{"compound": "anatase-type zirconium dioxide", "method": "WC", "volume [Å³/atom]": 14.2, "measured": "ZrO2 (P21/c): volume 11.88 Å³/atom (diffraction)"}